First-principles data

formula; symmetry; case; functional; remark; result; experiment
Ge4N8SiSn; F-43m; neutral V_{N} defect (next to 3 Ge and 1 Si), pure-element reservoirs, 28-atom supercell; hybrid DFT (HSE06); doubtful: it includes the strain energy of another functional's geometry; energy of formation 3.6 eV; -
Ag2CuIn4; C2/m; -; MACE-MPA-0 (machine-learned potential); -; lowest zone-center optical phonon frequency (negative if imaginary) 43.64 1/cm; -
cinnabar (HgS); P3221; Ge substituting for S, 1 in 12; CAM-B3LYP; doubtful; theoretical widest band gap in the vicinity of the Fermi level 3.848 eV; undoped HgS (P3221): band gap = 2.0 eV
CaFe2Si2; I4/mmm; -; hybrid DFT (HSE06); -; "density of states N(E) averaged over approximately E_F ± 0.2 eV 0.431 states/eV per atom; spin polarization around the Fermi energy -9.55 %; largest local magnetic moment (spin contribution) 2.787 Bohr magnetons"; -
B2 RuV; -; Fe_{V} defect, 6.25% Fe-doped; DFT (PBEsol); -; "density of states N(E) averaged over approximately E_F ± 0.4 eV 1.375 states/eV per atom; spin polarization around the Fermi energy -8.70 %; net μ_spin per cell 2.306 Bohr magnetons; largest local magnetic moment (spin contribution) 2.698 Bohr magnetons"; -
In8Sn3; C2/m; -; DFT (r2SCAN); -; formation energy from the elements 0.1 eV/atom; -
GaInPSb; I2_12_12_1; neutral Sb_{P} defect, pure-element reservoirs, 32-atom supercell; DFT (r2SCAN); -; energy of formation 0.6 eV; -
MgPbSSe; C2/m; -; DFT (PBEsol); -; average volume per atom 23 Å³ per atom; -
Al5HfIr; P4/mmm; -; DFT (PBEsol); -; density of states N(E) averaged over approximately E_F ± 0.4 eV 0.343 states/eV per atom; -
InIr2Sc4; R-3m; -; DFT (r2SCAN); -; "cell parameter a 4.664 angstrom; cell parameter along the c axis 22.23 angstrom"; -
Co8N; Fm-3m; -; DFT (PBEsol); -; formation energy from the elements 0.0 eV/atom; -
Co2Ni3Si10; I4/mmm; Ge substituting for Si (site 1 of 3), 2.5% Ge; hybrid DFT (HSE06); -; density of states N(E) averaged over approximately E_F ± 0.4 eV 0.132 states/eV per atom; -
AgInTe2; I-42d; Lu_{In} defect, 1/8 substitution; hybrid DFT (HSE06); -; ΔE_sub -1.8 eV; -
O3PdTe; P2_1/m; free-standing 2D crystal, 2L; DFT (r2SCAN); -; ionization potential 4.7 eV; -
NbIr; P4/mmm; Pd substituting for Nb, 1 in 16; optB88-vdW; doubtful: it includes the strain energy of another functional's geometry; ΔE_sub 0.6 eV; -
KLi2VO4; I-42m; -; DFT (PBEsol); -; effective mass of electrons 4.28 m_e; -